Simulation summary

Task: estimate the r2SCAN+D3(BJ) result for α-SnO (P4/nmm, tetragonal) (-1% biaxial strain in the (001) plane).
Answer: strain perpendicular to the (001) plane 0.642 %

Q: What does PBE give for NiAuIn (P63/mmc)?
A: The average DOS within approximately ±0.2 eV of the Fermi level is 0.561 states/eV per atom.

Task: estimate the SevenNet-l3i5+D3(BJ) (machine-learned potential) result for ordered Sn0.25Ge0.25Si0.5O2 (Pm, monoclinic) (-0.75% biaxial strain in the (001) plane).
Answer: mean atomic volume 9 Å^3/atom

Q: What does PBEsol give for Pb3MgSe2Te2 (P3m1, trigonal)?
A: The E_form is -0.4 eV per atom.

Task: estimate the HSE06 result for zinc-blende BP (F-43m).
Answer: calculated smallest direct gap 4.413 eV
In the lab, BP (F-43m) shows a smallest direct gap of 4.25 eV (film, photo- and electroreflectance).

Task: estimate the PBEsol result for ZnLiPSe4 (I-4, tetragonal) (on the lattice of LiZnPS4).
Answer: hole conductivity effective mass (directional harmonic mean) 0.510 m_0

Q: What does LDA give for Y3Pd4 (R-3) (at 2 GPa)?
A: The mean atomic volume is 19 Å^3/atom.

Task: estimate the PBEsol result for Ag2In4Sn (I4mm).
Answer: E_form 0.0 eV per atom

Q: What does GFN1-xTB (tight binding) give for C3Si (P-4m2) (+2% biaxial strain in the (001) plane)?
A: The mean atomic volume is 8 Å^3/atom.

Q: What does r2SCANh give for AlGa3In2P6 (P3m1, trigonal)?
A: The calculated smallest direct gap is 1.857 eV.

Task: estimate the PBE result for Sn3Se2Te (P-3m1, trigonal) (remark: doubtful).
Answer: c44 43.57 GPa, VRH Poisson's ratio 0.243, polycrystalline P-wave velocity 3.748 km s⁻¹, transverse elastic wave velocity in the polycrystal 2.183 km s⁻¹ and θ_D from the mean sound velocity 233.9 K

Task: estimate the PBE result for Ge3Si5 (Cmm2) (at 2 GPa).
Answer: mean atomic volume 21 Å^3/atom

Task: estimate the PET-OMat-S+D3(BJ) (machine-learned potential) result for KZnP (P63/mmc) (+2% biaxial strain in the (0001) plane).
Answer: lowest zone-centre optic mode frequency (negative when imaginary) 60.93 cm⁻¹

Q: What does PET-OMat-S (machine-learned potential) give for VGeSi (F222, orthorhombic)?
A: The E_form is -0.3 eV per atom.

Q: What does PET-OMAD-S (machine-learned potential) give for ZnCa2P2 (I4/mmm, tetragonal) (remark: without LO-TO splitting)?
A: The top zone-centre optical mode is 423 cm⁻¹.

Task: estimate the AM05 result for YAg2 (I4/mmm) (+0.75% shear strain between [110] and [001]).
Answer: average DOS within approximately ±0.2 eV of the Fermi level 0.428 states/eV per atom and mean magnitude of the group velocity on the Fermi surface 5.576 10⁵ m/s

Q: What does HSE06@PBE give for Sn2GeSiO8 (Pmmm)?
A: The calculated smallest direct gap is 2.719 eV.

Task: estimate the SevenNet-l3i5 (machine-learned potential) result for Zr3Si3N8 (R3, rhombohedral).
Answer: c44 62.17 GPa, VRH Poisson's ratio 0.298, polycrystalline P-wave velocity 7.303 km s⁻¹, transverse elastic wave velocity in the polycrystal 3.915 km s⁻¹ and θ_D from the mean sound velocity 569.9 K

Q: What does PBEsol give for Ir2MgO4 (Fd-3m, cubic) (+1% biaxial strain in the (001) plane)?
A: The strain energy is 1.134 meV/atom and the avg. in-plane stress (+ = tension) is 1.667 GPa.

Task: estimate the GFN1-xTB (tight binding) result for ZrSi5N8 (I-4).
Answer: electron effective mass m* 4.13 m_0

Task: estimate the PBEsol result for Sn2Ag3Ni3 (Pm, monoclinic).
Answer: average DOS within approximately ±0.2 eV of the Fermi level 0.476 states/eV per atom

Q: What does PBE give for B2 AlRu (Pm-3m, cubic) (remark: without LO-TO splitting)?
A: The top zone-centre optical mode is 311 cm⁻¹.

Task: estimate the PBEsol result for BaS (P63/mmc) (+2.4% uniaxial strain along [1-100], other dimensions held).
Answer: strain energy 3.757 meV/atom and tension-positive uniaxial stress 1.660 GPa

Q: What does MACE-MPA-0 (machine-learned potential) give for LiOs2CuO6 (R32)?
A: The G_H is 66.37 GPa, the isotropic Young's modulus in the Voigt–Reuss–Hill (VRH) scheme is 178.7 GPa, the c11 is 333.8 GPa, the c12 is 183.8 GPa, the c13 is 158.5 GPa and the c33 is 186.6 GPa.